Computed values

When RbEuO2 (space group R-3m) is calculated with r2SCAN meta-GGA, the shear modulus is 43 GPa and the Young's modulus is 109 GPa.
When AgCdGaSe3 (space group C222_1, orthorhombic) is calculated with HSE06 hybrid DFT, the calculated energy gap is 1.35 eV.
We ran r2SCAN+rVV10 on NbTe2I2 (space group P-1) and found that its volumetric mass density is 5.97 g cm⁻³, its energy relative to competing phases is 23 meV/atom and its cohesion energy is 3.41 eV per atom.
When Ba2BiAt (space group I4_1/amd, tetragonal) is calculated with HSE06 hybrid DFT, the calculated energy gap is 0.97 eV.
When Ba3Al8 (space group Immm, orthorhombic) is calculated with r2SCAN meta-GGA (remark: the magnetic order is undecided), the net magnetic moment μ is 0.02 μB/atom.
When 1T-VSeS (space group P3m1) is calculated with r2SCAN+rVV10, the volumetric mass density is 4.70 g cm⁻³, the energy relative to competing phases is 38 meV/atom and the cohesion energy is 4.52 eV per atom.
We ran r2SCAN meta-GGA on clinopyroxene CaMnSi2O6 and found that its net magnetic moment μ is 0.00 μB/atom.
When CaPtO3 (space group Cmcm) is calculated with the learned potential PET-MAD, the energy above the crystal of the lowest-lying other structure found after optimizing both solely with an ML potential is 94 meV/atom.
When KZnP (space group P6_3/mmc, hexagonal) is calculated with G0W0 from r2SCAN, before the exciton, the calculated G₀W₀ quasiparticle gap (excitonic effects neglected) is 1.89 eV.
When GdMnO3 (space group Pnma) is calculated with derived from a Pourbaix diagram (r2SCAN+U, with tabulated energies of ions and oxides), the maximum Pourbaix decomposition energy per Mn atom at pH 0 from 1.23 to 1.8 V is 3.07 eV.
We ran r2SCAN meta-GGA on VTcB2 (space group Imma, orthorhombic) and found that its net magnetic moment μ is 0.00 μB/atom.
When YFe4P12 (Im-3) is measured, the bulk modulus is 144 GPa (synchrotron powder XRD in diamond anvil cell to 10 GPa). We ran r2SCAN meta-GGA on YFe4P12 (space group Im-3) and found that its bulk modulus is 166 GPa.